First-principles data

* rock-salt RbH (Fm-3m): HSE06 atomic volume 27.3 Å^3/atom [expt.: volume = 27.50 Å³/atom (diffraction)]
* tetragonal IrP2Rh4Sc2 (#123): PBEsol atomic volume 14.6 Å^3/atom
* tetragonal B2S4Sr (#97): r²SCAN+rVV10 atomic volume 19.2 Å^3/atom [expt.: B2S4Sr (R-3): volume = 21.93 Å³/atom (diffraction)]
* KBeF3 (Pnma): r²SCAN+rVV10 atomic volume 13.9 Å^3/atom
* cubic AcHPd3 (#221): r2SCAN atomic volume 16.4 Å^3/atom
* tetragonal Cu2ZnSnS4 (CZTS) (#82): r2SCAN atomic volume 19.8 Å^3/atom [expt.: volume = 20.02 Å³/atom (293 K, diffraction)]
* rhombohedral Na3NbO4 (sodium orthoniobate) (#160): r2SCAN atomic volume 13.1 Å^3/atom [expt.: Na3NbO4 (C2/m): volume = 12.16 Å³/atom (20 K, diffraction)]
* cubic aluminum antimonide: r²SCAN+rVV10 atomic volume 29.2 Å^3/atom [expt.: volume = 28.86 Å³/atom (diffraction)]
* TlBiF4 (C2/m): r²SCAN+rVV10 atomic volume 16.0 Å^3/atom
* tetragonal Ga3Ti2 (#83): r²SCAN+rVV10 atomic volume 15.3 Å^3/atom [expt.: volume = 15.84 Å³/atom (diffraction)]
* monoclinic BC2PTh (#5): r2SCAN atomic volume 15.8 Å^3/atom
* C15 LaRh2: PBE atomic volume 19.0 Å^3/atom [expt.: volume = 18.63 Å³/atom (diffraction)]